Simulation summary

Crystal, Space group, System, Functional, Remark, Result, expt.
Ti2Se3, R-3, "neutral vacancy on the Ti sublattice (site 2 of 3), 30-atom simulation cell, Ti-rich chemical potentials", DFT (r2SCAN), -, ΔEf 2.58 eV, -
Co4PtNi, Pmm2, "(110) face, 8.2 Å thick layer", DFT (r2SCAN), -, D(E) averaged from about 0.2 eV below to about 0.2 eV above EF 0.859 states/eV per atom; spin polarization around the Fermi energy -65.48 %; max. atomic spin moment ms 2.112 μ_B, -
La4Pd3Ag, Pmm2, -, r2SCAN+SOC, -, D(E) averaged from about 0.4 eV below to about 0.4 eV above EF 0.811 states/eV per atom, -
Mg2Zr2Zn, I4/mmm, -, hybrid DFT (HSE06), -, second-order elastic constant C33 87.83 GPa; second-order elastic constant C44 43.74 GPa; Voigt-Reuss-Hill Poisson ratio ν_VRH 0.324; polycrystalline longitudinal sound velocity 4.723 km/s; transverse elastic wave velocity in the polycrystal 2.412 km/s; θD from the mean sound velocity 293.1 K, -
Ta5Nb3C2N2, P3m1, -, rMS-RPBEl, -, D(E) averaged from about 0.4 eV below to about 0.4 eV above EF 0.371 states/eV per atom, -
Cs2KIrH6, Fm-3m, "(110) surface, 12.4 Å film", PET-MAD-S 1.6 (machine-learned potential), -, surface energy per unit area 0.34 J/m^2, -
In4AlP3Sb2, I-4m2, "(100) face, 8.6 Å thick layer", DFT (r2SCAN), -, IP 4.92 eV, -
HfTiGe2O8, Imm2, -, hybrid DFT (HSE06), -, calculated widest band gap in the vicinity of the Fermi level 3.466 eV; calculated energy gap between occupied and unoccupied states 3.466 eV, -
Ga7AlTe4Se4, P3m1, "neutral vacancy on the Ga sublattice (site 6 of 7), 48-atom host supercell, chemical potentials taken from the elemental phases", DFT (r2SCAN), doubtful: it includes the strain energy of another functional's geometry, ΔEf 1.80 eV, -
SrBiSe2F, P4/nmm, "2D slab, N = 2 layers", HSE06+D3, -, energy of cleavage 0.45 J/m^2, -
LiO (dilithium peroxide), P-6m2, "(11-20) face, 9.3 Å thick layer", r2SCAN+D4, -, surface energy per unit area 1.14 J/m^2, -
MgInSiN3, Cc, -, DFT (PBEsol), -, electron effective mass m* 0.28 m_0, -
magnetite (Fe3O4), Fd-3m, "Cl substituting for Fe (4-fold site), 1 in 12", DFT (r2SCAN), -, lattice parameter a 8.546 Å; average nearest-neighbor distance at the 4-coordinate dopant site 2.317 Å; lattice volume change on a per-atom basis 3.415 %, -
Ti5C4O, R-3m, "N-on-C substitution (site 1 of 2), 1 out of 16", DFT (r2SCAN), -, lattice parameter a 3.053 Å; unit-cell edge length c 37.41 Å; average nearest-neighbor distance at the 6-coordinate dopant site 2.149 Å; lattice volume change on a per-atom basis -0.378 %, -
Eu4NiPtCu2Al8, Cm, -, SevenNet-l3i5 (machine-learned potential), -, formation energy per atom -0.54 eV atom⁻¹, -
1T-hafnium(IV) sulfide, P-3m1, "2D slab, N = 2 layers", DFT (LDA), -, electron effective mass m* 0.43 m_0, -
HfZr3Zn2In5, Pm, -, PET-OMat-S (machine-learned potential), -, volume per atom 21.2 Å³/atom, -
FeIr2Ni, I-4m2, "(100) face, 5.5 Å thick layer", DFT (PBEsol), -, average nearest-neighbor distance 2.522 Å; separation of the film's two opposite outermost atomic planes 3.652 Å; shortest interatomic distance 2.500 Å, -
MgZr6Al, P4/mmm, "Mn-on-Mg substitution, 1 out of 4", hybrid DFT (HSE06), -, substitution energy -0.04 eV, -
MgZn2SSe2, Cm, -, DFT (r2SCAN), -, volume per atom 22.7 Å³/atom, -
CaGa4, I4/mmm, -, BLYP, -, D(E) averaged from about 0.4 eV below to about 0.4 eV above EF 0.243 states/eV per atom, -
Sr2NiTaO6, I4/m, "La-on-Sr substitution, 1 out of 8", HISS, -, net spin magnetic moment per cell 5 μ_B; max. atomic spin moment ms 1.277 μ_B, -
LiLaSn2, Cmcm, "(100) face, 11.3 Å thick layer", r2SCAN+SOC, -, D(E) averaged from about 0.2 eV below to about 0.2 eV above EF 0.401 states/eV per atom, -
NaTePO5, P-1, "S-on-O substitution (site 5 of 5), 1 out of 20", r2SCAN0, -, calculated widest band gap in the vicinity of the Fermi level 5.663 eV; calculated energy gap between occupied and unoccupied states 5.663 eV, "undoped NaTePO5 (P-1): band gap = 3.83 eV (powder, 298 K, UV-vis-NIR diffuse reflectance)"